1. AuNiPt2Sc4 (space group R-3m), under an applied pressure of 8 GPa: DFT (PBEsol) calculated VBM–CBM gap 0.00 eV
2. Pd4NiAuSn2 (space group Pmmm), on the lattice of Pd4NiCuSn2: DFT (LDA) calculated VBM–CBM gap 0.00 eV
3. AuGeLa (space group P63/mmc): TM calculated VBM–CBM gap 0.00 eV
4. ordered ZnTe0.375Se0.625 (space group Cm): B3LYP calculated VBM–CBM gap 2.06 eV
5. MoB (space group I41/amd), -1.5% uniaxial strain along [001]: mBEEF calculated VBM–CBM gap 0.00 eV; vs experimental value: unstrained MoB (α, I41/amd): band gap 0 eV (metallic, no gap)
6. LiAgB2S4 (space group I-4), +2.25% shear strain between [110] and [001]: hybrid DFT (HSE06) calculated VBM–CBM gap 3.04 eV
7. orthorhombic IrSi, under biaxial strain of +1.5% in the (001) plane, other dimensions fixed: BLYP calculated VBM–CBM gap 0.00 eV
8. Sr2ScAuO6 (space group Fm-3m): DFT (LDA) calculated VBM–CBM gap 1.51 eV
9. FeCo2S4 (space group C2/m): DFT (LDA) calculated VBM–CBM gap 0.00 eV
10. Mo2Se3Te3Ti (space group Cm): hybrid DFT (HSE06) calculated VBM–CBM gap 0.00 eV
11. Ga2N7Sc3Y2 (space group R3m), under an applied pressure of 12 GPa: hybrid DFT (HSE06) calculated VBM–CBM gap 1.28 eV
12. ordered Sn2.5Si0.5C2 (space group Cm), under an applied pressure of 8 GPa: OFR2 calculated VBM–CBM gap 0.00 eV
13. ordered Mg0.5Hg0.5Se (space group Pm): HSEsol calculated VBM–CBM gap 1.38 eV
14. In6S7 (space group P21/m), uniaxial strain ε = +1.6% along [010]: CAM-B3LYP (remark: doubtful: the run may have ended in a false, metastable or unconverged electronic or spin state) calculated VBM–CBM gap 3.41 eV; vs experimental value: unstrained In6S7 (P21/m): band gap 0.64 eV (single crystal, electrical conductivity and Hall coefficient against temperature)
15. PdNi3Sn3 (space group Cm): HISS calculated VBM–CBM gap 0.00 eV
16. ordered Sn2.5Si0.5N4 (space group R-3m), using the Sn5GeN8 cell parameters: AM05 calculated VBM–CBM gap 0.25 eV